First-principles data

| Crystal | Space group | Case | Functional | Result | experimental value |
|---|---|---|---|---|---|
| 4H-ZnS | P63mc | -2.4% uniaxial strain along [11-20] | r2SCAN meta-GGA | lattice parameter a 3.813 Å; cell parameter along the c axis 12.52 Å; ρ_calc 4.177 g/cm³; ⟨dNN⟩ 2.322 Å; shortest S–X distance (X in the first shell) 2.321 Å; distance from S to its farthest first-shell neighbor 2.334 Å | unstrained ZnS (4H, P63mc): a = 3.814, c = 12.46 Å; unstrained ZnS (phase not stated): density 4.09 g/cm³ (Irtran 2) |
| Hf3SSe4Te | P3m1 | - | r2SCAN+D3(BJ) | lattice parameter a 3.761 Å; cell parameter along the c axis 18.80 Å; ρ_calc 7.290 g/cm³; ⟨dNN⟩ 2.662 Å; shortest Te–X distance (X in the first shell) 2.868 Å; distance from Te to its farthest first-shell neighbor 2.868 Å | - |
| ordered Ga0.4Al0.6N | R3m | - | r2SCAN meta-GGA | lattice parameter a 3.126 Å; cell parameter along the c axis 38.30 Å; ρ_calc 4.463 g/cm³; ⟨dNN⟩ 1.899 Å | - |
| Ge3Se4O2 | P1 | ε_biax = +1.2% in the (010) plane | r2SCAN meta-GGA | lattice parameter a 6.019 Å; lattice constant b 5.980 Å; cell parameter along the c axis 6.837 Å; ρ_calc 4.420 g/cm³; ⟨dNN⟩ 2.043 Å; shortest Ge–X distance (X in the first shell) 1.772 Å | - |
| BaBiO3 | R3 | - | HSE06 hybrid DFT | lattice parameter a 6.093 Å; cell parameter along the c axis 16.85 Å; ρ_calc 7.252 g/cm³; ⟨dNN⟩ 2.237 Å | BaBiO3 (orthorhombic): density 7.88 g/cm³ |
| Mn3Ir | Pm-3m | - | r2SCAN meta-GGA | lattice parameter a 3.912 Å; ρ_calc 9.903 g/cm³; ⟨dNN⟩ 2.766 Å | a = 3.77 Å, density 11070 kg/m³ (L12 (AuCu3 type)) |
| trirutile ZnTa2O6 | - | uniaxial strain ε = +1.5% along [001] | r2SCAN meta-GGA | lattice parameter a 4.714 Å; cell parameter along the c axis 9.327 Å; ρ_calc 8.384 g/cm³; ⟨dNN⟩ 1.994 Å; shortest O–X distance (X in the first shell) 1.978 Å; distance from O to its farthest first-shell neighbor 2.145 Å | - |
| ordered Mg0.5Cd0.5O | I-42d | - | HSE06 hybrid DFT | lattice parameter a 4.845 Å; cell parameter along the c axis 9.442 Å; ρ_calc 5.056 g/cm³; ⟨dNN⟩ 2.030 Å; avg. distance from Cd to its 4 NNs 2.198 Å | - |
| double perovskite Ba2ZnWO6 | - | - | r2SCAN meta-GGA | lattice parameter a 8.138 Å; ρ_calc 7.640 g/cm³; ⟨dNN⟩ 2.143 Å | a = 8.118 Å (diffraction) |
| WZnAl2 | I-4m2 | 5 GPa | r2SCAN meta-GGA | lattice parameter a 3.668 Å; cell parameter along the c axis 8.370 Å; ρ_calc 8.941 g/cm³; ⟨dNN⟩ 2.594 Å; shortest Zn–X distance (X in the first shell) 2.594 Å; distance from Zn to its farthest first-shell neighbor 2.782 Å | - |
| Ge2Si7C | R3m | - | r2SCAN meta-GGA | lattice parameter a 3.745 Å; cell parameter along the c axis 46.02 Å; ρ_calc 3.153 g/cm³; ⟨dNN⟩ 2.230 Å | - |
| SiSn | Pmma | at 2 GPa | r2SCAN meta-GGA | lattice parameter a 4.139 Å; lattice constant b 4.216 Å; cell parameter along the c axis 5.998 Å; ρ_calc 4.658 g/cm³; ⟨dNN⟩ 2.495 Å; shortest Si–X distance (X in the first shell) 2.415 Å | - |
| ZrNbN2 | P4/mmm | - | r2SCAN meta-GGA | lattice parameter a 3.180 Å; cell parameter along the c axis 4.503 Å; ρ_calc 7.738 g/cm³; ⟨dNN⟩ 2.248 Å; shortest N–X distance (X in the first shell) 2.248 Å; distance from N to its farthest first-shell neighbor 2.252 Å | - |
| ZrNb3C2N2 | Pmmm | - | r2SCAN meta-GGA | lattice parameter a 3.168 Å; lattice constant b 4.521 Å; cell parameter along the c axis 6.327 Å; ρ_calc 7.733 g/cm³; ⟨dNN⟩ 2.232 Å | - |
| Ti3Au2Pb | P4/mmm | - | r2SCAN meta-GGA | lattice parameter a 3.117 Å; cell parameter along the c axis 11.51 Å; ρ_calc 11.05 g/cm³; ⟨dNN⟩ 2.878 Å; avg. distance from Pb to its 12 NNs 3.117 Å | - |
| BaSr3Pd | Pm-3m | - | r2SCAN meta-GGA | lattice parameter a 6.154 Å; ρ_calc 3.610 g/cm³; ⟨dNN⟩ 3.332 Å | - |
| 2H-MoTe2 | P63/mmc | uniaxial strain ε = -1.5% along [0001] | r2SCAN+rVV10 | lattice parameter a 3.550 Å; cell parameter along the c axis 13.99 Å; ρ_calc 7.635 g/cm³; ⟨dNN⟩ 2.723 Å; shortest Te–X distance (X in the first shell) 2.723 Å; distance from Te to its farthest first-shell neighbor 2.723 Å | unstrained MoTe2 (P63/mmc): density 7.7 g/cm³; unstrained MoTe2 (P63/mmc): a = 3.52, c = 13.91 Å (single crystal, 100 K, single-crystal X-ray diffraction) |
| Ti2Mo2C3 | C2/m | - | r2SCAN meta-GGA | lattice parameter a 10.06 Å; lattice constant b 3.046 Å; cell parameter along the c axis 5.273 Å; ρ_calc 6.785 g/cm³; ⟨dNN⟩ 2.095 Å; conventional unit-cell parameter β 101.5 ° | - |
| Ta2AlC MAX phase | P63/mmc | - | r2SCAN meta-GGA | lattice parameter a 3.075 Å; cell parameter along the c axis 13.93 Å; ρ_calc 11.67 g/cm³; ⟨dNN⟩ 2.344 Å; shortest Ta–X distance (X in the first shell) 2.177 Å; distance from Ta to its farthest first-shell neighbor 2.177 Å | a = 3.07, c = 13.8 Å (MAX phase), density 11.46 g/cm³ |
| Al2NP | P3m1 | - | r2SCAN meta-GGA | lattice parameter a 3.463 Å; cell parameter along the c axis 5.755 Å; ρ_calc 2.749 g/cm³; ⟨dNN⟩ 2.022 Å; shortest Al–X distance (X in the first shell) 1.893 Å; distance from Al to its farthest first-shell neighbor 2.058 Å | - |
| TiHfSSe3 | P3m1 | - | r2SCAN+rVV10 | lattice parameter a 3.624 Å; cell parameter along the c axis 12.13 Å; ρ_calc 5.960 g/cm³; ⟨dNN⟩ 2.569 Å; shortest Se–X distance (X in the first shell) 2.568 Å; distance from Se to its farthest first-shell neighbor 2.654 Å | - |
| InGaTe2 | P3m1 | - | r2SCAN+D3(BJ) | lattice parameter a 4.188 Å; cell parameter along the c axis 17.42 Å; ρ_calc 5.518 g/cm³; ⟨dNN⟩ 2.683 Å; shortest Te–X distance (X in the first shell) 2.704 Å; distance from Te to its farthest first-shell neighbor 2.815 Å | - |
| CsBi2F7 | Cmmm | uniaxial strain ε = +1.5% along [001] | HSE06 hybrid DFT | lattice parameter a 7.296 Å; lattice constant b 11.93 Å; cell parameter along the c axis 4.622 Å; ρ_calc 5.645 g/cm³; ⟨dNN⟩ 2.409 Å; shortest F–X distance (X in the first shell) 2.294 Å | - |
| PdS2Cl6 | P-1 | 2 GPa | HSE06+D3 | lattice parameter a 4.220 Å; lattice constant b 6.586 Å; cell parameter along the c axis 7.979 Å; ρ_calc 3.010 g/cm³; ⟨dNN⟩ 2.090 Å; shortest Cl–X distance (X in the first shell) 1.987 Å | - |